DFT results

## Cd₂Fe (Cmcm)
HSE06 results
computed electronic band gap: 0.00 eV

## AuSiSr (P6₃/mmc)
r²SCAN results
D(E) averaged from about 0.2 eV below to about 0.2 eV above E_F: 0.630 states/eV per atom

## zeta-N₃Ti₄
PBEsol results
wavenumber of the lowest-lying optical phonon at the Brillouin zone centre (negative if imaginary): 91.44 cm⁻¹

## strontium zinc oxide (R-3m), +1% biaxial strain parallel to (10-10)
HSE06 results
computed electronic band gap: 3.82 eV
experiment: SrZnO2 (Pnma): band gap 3.95 eV (nanostructure, optical absorption edge)

## Cd₄Mg₂SSe₄Te (C2/m), -1.5% biaxial strain parallel to (001)
SevenNet-l3i5 (machine-learned potential) results
remark: without LO-TO splitting
maximum zone-center phonon frequency (no LO-TO splitting): 238 cm⁻¹

## zinc-blende aluminum phosphide (F-43m)
PBEsol results
mean atomic volume: 20.5 Å³ per atom

## HfN₂Ta (P6₃/mmc)
PBEsol results
E_f: -1.49 eV/atom

## InPS3Se (P1)
N12 results
mean atomic volume: 25.8 Å³ per atom

## Zr3V3C5N (P4/mmm)
r²SCAN+D3(BJ) results
D(E) averaged from about 0.4 eV below to about 0.4 eV above E_F: 0.427 states/eV per atom
maximum local spin moment: 1.376 Bohr magnetons

## YAl2GaN4 (Pmm2)
PBEsol results
wavenumber of the lowest-lying optical phonon at the Brillouin zone centre (negative if imaginary): 127.1 cm⁻¹
ε_∞ (isotropic average): 5.972
n_avg (long-wavelength limit, mean over directions): 2.444

## Si₅Sn (Imm2)
HSE06 results
remark: doubtful
electron effective mass m*: 0.25 m_0

## MgTlAsCl6 (P312)
HSE06 results
computed electronic band gap: 3.98 eV

## ScFeO3 (R-3c)
PBEsol results
net spin moment: 0.20 μB/atom

## Al₅Ta₃ (Pmmm)
rev-vdW-DF2 results
D(E) averaged from about 0.2 eV below to about 0.2 eV above E_F: 0.486 states/eV per atom

## NaLiCdSiS2Se2 (P1)
PBEsol results
electron effective mass m*: 0.23 m_0

## La₂Ru₂Zn (Immm)
r²SCAN+rVV10 results
D(E) averaged from about 0.2 eV below to about 0.2 eV above E_F: 0.566 states/eV per atom

## Cl₂FPb (I4/mmm)
PBEsol results
E_f: -1.22 eV/atom

## palmierite-type Ba₃Nb₂O₈ (R-3m), -2.4% biaxial strain parallel to (0001)
r²SCAN results
a-axis lattice constant: 5.916 Å
c-axis length: 21.72 Å
volumetric mass density: 5.491 g/cc
⟨d_NN⟩: 2.031 Å
shortest Nb–neighbor distance in the first coordination shell: 1.844 Å
distance from Nb to its farthest first-shell neighbor: 1.845 Å
experiment: unstrained Ba3Nb2O8 (R-3m): a = 6.048, c = 21.289 Å (diffraction)

## La₅LiS₈ (I-4)
r²SCAN results
volumetric mass density: 4.791 g/cc
⟨d_NN⟩: 2.882 Å
a-axis lattice constant: 8.699 Å
c-axis length: 8.776 Å
average distance from the Li site to its 4 nearest neighbors: 2.869 Å

## Ni₅Pb (Cmmm)
PBEsol results
polycrystalline P-wave velocity: 4.814 km s⁻¹
v_t (polycrystal): 2.301 km s⁻¹
elastic Debye temperature θ_D: 334.6 K

## alpha-gallium oxide
PBEsol results
low-frequency dielectric constant: 15.0
experiment: Ga2O3 (alpha, corundum, R-3c): static permittivity 12.14 (film, in the basal plane, 300 K, infrared ellipsometry with LST relation)

## Mo2H (I41/amd)
SG4 results
mean atomic volume: 11.0 Å³ per atom

## ScAl5N6 (P31m)
PBEsol results
wavenumber of the lowest-lying optical phonon at the Brillouin zone centre (negative if imaginary): 222.1 cm⁻¹
ε_∞ (isotropic average): 5.040
lattice thermal conductivity at 300 K, averaged over x, y and z: 73.55 W/mK
phonon thermal conductivity perpendicular to the c-axis at 300 K: 69.88 W/mK
lattice thermal conductivity κ_L along c at 300 K: 80.90 W/mK
average lattice thermal conductivity of the isotopically pure crystal at 300 K: 73.59 W/mK

## Ta2VMoC4 (R3m)
BEEF-vdW results
E_f: -0.38 eV/atom

## Ge₂Sn (P-3m1), -0.5% biaxial strain parallel to (0001)
r²SCAN results
D(E) averaged from about 0.2 eV below to about 0.2 eV above E_F: 0.032 states/eV per atom
energy relative to the unstrained structure: 0.578 meV atom⁻¹
average in-plane stress (tensile positive): -0.701 GPa

## CdF₄In₂ (I4/mmm), +1.2% biaxial strain parallel to (001)
rVV10 results
energy relative to the unstrained structure: 1.463 meV atom⁻¹
average in-plane stress (tensile positive): 1.108 GPa

## Cs2MgI2Cl2 (I4/mmm)
HISS results
mean atomic volume: 37.2 Å³ per atom

## beta-gallium(II) sulfide
rVV10 results
remark: doubtful
lattice thermal conductivity κ_L along c at 300 K: 2.129 W/mK
experiment: thermal conductivity 10 W/(m K) (single crystal, in the basal plane, 295 K, steady-state heat flow)

## MoNb₂O₈ (Cmm2)
TASK results
computed direct gap E_g,dir: 2.382 eV

## SrCaY4Ag4Au2 (Imm2)
r²SCAN results
mean atomic volume: 24.5 Å³ per atom

## Sn₂Ti₆Zn (P-62m)
r²SCAN+SOC results
E_f: -0.26 eV/atom

## RbSe (P-6m2)
PBEsol results
wavenumber of the lowest-lying optical phonon at the Brillouin zone centre (negative if imaginary): 49.55 cm⁻¹